DFT results

Compound, Symmetry, System, Method, Remark, Result, observed
Ni3Fe, P4/nmm, "(100) surface, 3.7 Å film", BLYP, doubtful: it includes the strain energy of another functional's geometry, surface energy 1.97 J m-2, -
Pt2AuCu, P63/mmc, "Zn substituting for Cu (Zn_{Cu}), 12.5% Zn", r2SCAN+SOC, -, "near-Fermi-level density of states (DOS, window half-width ≈ 0.4 eV) 0.530 states/eV per atom", -
Ru5Ir4, I4/mmm, -, r2SCAN meta-GGA, -, lattice parameter along the a axis 8.081 Å; c 3.809 Å; density 17.01 g/cm3; average nearest-neighbor distance ⟨dNN⟩ 2.671 Å; minimum nearest-neighbour distance 2.665 Å, -
Sr4Ni4Sn7Si, Cm, -, SOGGA11, doubtful: it includes the strain energy of another functional's geometry, E_f -0.57 eV atom⁻¹, -
orthorhombic MnCoGe, -, -, r2SCAN meta-GGA, -, degree of spin polarisation around EF 15.92 %; max. atomic spin moment ms 3.571 μ_B, "ordered moment = 3.54 μB (for Mn, 1.2 K, neutron powder diffraction)"
Ga2Al4N3As3, P3m1, "neutral antisite As on the N sublattice (As_{N}) (next to 4 Al), 36-atom cell", DFT (PBEsol), -, "near-Fermi-level density of states (DOS, window half-width ≈ 0.4 eV) 0.126 states/eV per atom", -
Zr3PtNi2Zn3, P31m, "neutral Zr vacancy (V_{Zr}), 27-atom cell", DFT (PBEsol), -, "near-Fermi-level density of states (DOS, window half-width ≈ 0.4 eV) 0.704 states/eV per atom", -
Ba2SrS3, -, "film, in (100) orientation,, about 11 Å thick ({110} on the underlying cubic axes)", mBEEF, -, EA 1.72 eV, -